First-principles data

| Compound | Space group | System | Theory | Remark | Result | expt. |
|---|---|---|---|---|---|---|
| anti-NiAs-type NbN | - | - | optB88-vdW | - | average DOS within approximately ±0.2 eV of the Fermi level 0.324 states/eV per atom; average vF 3.997 10⁵ m/s | - |
| tsumoite (BiTe) | - | biaxially strained by +2.4% in the (0001) plane | PET-OMAD-S+D3(BJ) (machine-learned potential) | - | volume 32.0 Å^3/atom | unstrained BiTe (P-3m1): volume 33.94 Å³/atom (diffraction) |
| In2GaP3 | Imm2 | - | PBEsol | - | volume 23.5 Å^3/atom | - |
| Ge | P63/mmc | - | r²SCAN | - | average DOS within approximately ±0.2 eV of the Fermi level 0.426 states/eV per atom | - |
| Ba2NdSbO6 | R-3 | -2.4% uniaxial strain along [0001] | PBEsol | - | mean transverse normal strain 0.698 % | - |
| GdGa | Cmcm | biaxially strained by +0.5% in the (001) plane | PET-OMat-S (machine-learned potential) | - | strain-induced change in total energy 0.371 meV/atom; average in-plane stress (tensile positive) 0.484 GPa | - |
| In2AlSb3 | I-4m2 | biaxially strained by +1% in the (001) plane | PET-OMat-S (machine-learned potential) | - | strain-induced change in total energy 1.118 meV/atom; average in-plane stress (tensile positive) 0.522 GPa | - |
| FeCo5 | Cm | applied [001]–[010] shear of +3.6% | PBEsol | - | mean nearest-neighbour distance 2.413 Å; minimum distance from Fe to its nearest neighbors 2.428 Å; distance from Fe to its farthest first-shell neighbor 2.514 Å | - |
| SiGe | P21/m | biaxially strained by +1% in the (001) plane | PBE | - | orientationally averaged effective hole mass (harmonic average) 0.123 mₑ; strain-induced change in total energy 2.297 meV/atom; average in-plane stress (tensile positive) 1.702 GPa | - |
| Ge3Si3N8 | P-6 | +1.5% biaxial strain in the (0001) plane, other dimensions held | optB88-vdW | - | strain-induced change in total energy 8.013 meV/atom; average in-plane stress (tensile positive) 6.977 GPa | - |
| LuIn2GaO6 | P-6m2 | - | r²SCAN | - | E_form -2.30 eV/atom | - |
| Ta2O5 | Cmmm | uniaxial [100] strain of +1.5% | HSE06@PBE | - | calculated E_gap 3.88 eV | unstrained Ta2O5 (phase not stated): band gap 4.0 eV (approximate) |
| MgCuO2 | R-3m | - | MACE-MPA-0 (machine-learned potential) | without LO-TO splitting | ω_max(Γ) 482 1/cm | - |
| 3C-SiC | F-43m | biaxially strained by -1% in the (111) plane | PET-OMat-S (machine-learned potential) | - | strain-induced change in total energy 3.813 meV/atom; average in-plane stress (tensile positive) -5.975 GPa | - |
| FeCoB2 | I-4m2 | - | SevenNet-l3i5 (machine-learned potential) | - | lowest q = 0 optical phonon frequency ν_opt (minus sign if imaginary) 142.1 1/cm | - |
| Al5As4Sb | I-4m2 | biaxially strained by -1% in the (001) plane | PBE+D3(BJ) | - | volume 23.8 Å^3/atom | - |
| Ca6Sb3Br2Cl | P31m | - | PBE+D3(BJ) | - | volume 34.3 Å^3/atom | - |
| Mn4ZnO8 | C2/m | - | CHGNet 0.3.0 (machine-learned potential) | - | bulk modulus 69 GPa | - |
| WMo3Te8 | Pmm2 | - | LDA | - | calculated E_gap 0.73 eV | - |
| SnS2 | I-42d | -4.5% biaxial strain in the (100) plane, other dimensions held | HSE06@PBE | - | calculated E_gap 2.43 eV | unstrained SnS2 (2H polytype, hexagonal layered, P-3m1): band gap 2.48 eV (single crystal, 0 K, FTIR optical absorption) |
| Ba3MnTa2O9 | P-3m1 | - | PBE+U | - | calculated lowest unoccupied minus highest occupied band energy on the Brillouin-zone sampling grid (can exceed the band gap, 0 if smaller than 0.1 eV) 2.39 eV | - |
| Ge7Si | R3 | - | PBEsol | - | average DOS within approximately ±0.2 eV of the Fermi level 0.168 states/eV per atom | - |
| InGaAlAs3 | Imm2 | - | PBEsol | - | crystal density 4.928 g/cm^3; mean nearest-neighbour distance 2.491 Å; lattice parameter a 4.103 Å; cell length b 4.110 Å; length of lattice vector c 17.43 Å; As-site bond length averaged over the 4 nearest neighbours 2.517 Å | - |
| Ni3Sn2Sb2 | C2/m | biaxially strained by +1% in the (001) plane | r²SCAN | - | volume 18.3 Å^3/atom | - |